Calculated properties

compound & symmetry & theory & largest spin moment on one atom [μB] & observed \\
\hline
β-Mn2V2O7 & C2/m & PBE0 & 4.477 & Mn2V2O7 (alpha, triclinic, P-1): ordered moment = 5.19 μB (single crystal, for Mn, 4 K, single-crystal neutron diffraction refinement) \\